Simulation summary

Measurements on Y5Si3 (P63/mcm) find a = 8.41, c = 6.344 Å. We ran PBE+D3 on Y5Si3 [P63/mcm] and found that its length of lattice vector a is 8.373 Å and its unit-cell edge length c is 6.280 Å.

As measured, HfAl3 (I4/mmm) has a = 3.98 Å (ZrAl3 type (DO23), slightly Al-rich). When D023 HfAl3 [I4/mmm] is calculated with rVV10, the length of lattice vector a is 4.001 Å and the unit-cell edge length c is 17.195 Å.

When BaGa₂Si₂O₈ [#15] is calculated with RPBE, the length of lattice vector a is 13.797 Å, the b-axis length is 13.537 Å, the unit-cell edge length c is 8.930 Å and the angle β between lattice vectors a and c is 100.69 degrees.

When Rb₂In₂(Te₄O₁₀)(TeO₃)₂ [#2] is calculated with r2SCAN+rVV10, the length of lattice vector a is 5.758 Å, the b-axis length is 7.552 Å, the unit-cell edge length c is 11.132 Å, the interaxial angle alpha is 79.58 degrees, the angle β between lattice vectors a and c is 89.30 degrees and the lattice angle γ is 70.06 degrees.

As measured, HoPt2 (Fd-3m) has a = 7.591 Å (diffraction). When HoPt2 [Fd-3m] is calculated with r2SCAN, the length of lattice vector a is 7.614 Å.

In the lab, Cd3P2 (P42/nmc) shows a = 8.76, c = 12.3 Å (Zn3P2 type). When alpha-cadmium phosphide is calculated with vdW-DF3-opt2, the length of lattice vector a is 8.778 Å and the unit-cell edge length c is 12.328 Å.

Experimentally, FeSe2 (Pnnm) has a = 4.789, b = 5.777, c = 3.579 Å (148 K, diffraction, on the paper's own axes). We ran vdW-DF2 on ferroselite (iron diselenide) and found that its length of lattice vector a is 5.021 Å, its b-axis length is 6.019 Å and its unit-cell edge length c is 3.729 Å.

Experiment gives HfCo2 (Fd-3m) a = 6.896 Å (C15, 298 K). We ran optB86b-vdW on C15 HfCo2 [Fd-3m] and found that its length of lattice vector a is 6.816 Å.

When CaC2 (I4/mmm) is measured, a = 3.88 Å. When calcium acetylide [#139] is calculated with revPBE+D3, the length of lattice vector a is 3.843 Å and the unit-cell edge length c is 6.361 Å.

In the lab, Cs2CrO4 (Pnma) shows a = 8.363, b = 6.226, c = 11.135 Å (diffraction, on the paper's own axes). When caesium chromate [#62] is calculated with r2SCAN+rVV10, the length of lattice vector a is 8.364 Å, the b-axis length is 6.218 Å and the unit-cell edge length c is 11.065 Å.

Experiment gives PbCuAsS3 (Pmn21) a = 7.634, b = 8.076, c = 8.737 Å (diffraction, on the paper's own axes). When PbCuAsS3 [Pmn21] is calculated with optB88-vdW, the length of lattice vector a is 7.706 Å, the b-axis length is 8.147 Å and the unit-cell edge length c is 8.844 Å.

As measured, Fe3O4 (Fd-3m) has a = 8.396 Å. When magnetite (ferroferric oxide) is calculated with r2SCAN+rVV10, the length of lattice vector a is 8.332 Å.

In experiments on Cs2CdGe3Se8 (P212121), a = 7.705, b = 12.682, c = 17.821 Å (293 K, diffraction, on the paper's own axes). When Cs₂CdGe₃Se₈ [#19] is calculated with BEEF-vdW, the length of lattice vector a is 7.944 Å, the b-axis length is 13.692 Å and the unit-cell edge length c is 18.312 Å.

In experiments on Fe2O3 (R-3c), a = 5.034, c = 13.749 Å (hematite (alpha)). When α-iron(III) oxide [#167] is calculated with AM05, the length of lattice vector a is 4.921 Å and the unit-cell edge length c is 13.668 Å.

Experiment gives Y3Ga5O12 (Ia-3d) a = 12.273 Å. When YGG (yttrium gallium garnet) is calculated with vdW-DF2, the length of lattice vector a is 12.614 Å.

When SrCO3 (Pnma) is measured, a = 5.997, b = 5.09, c = 8.358 Å (diffraction, on the paper's own axes). When strontianite (strontium carbonate) is calculated with HSE06, the length of lattice vector a is 6.088 Å, the b-axis length is 5.113 Å and the unit-cell edge length c is 8.424 Å.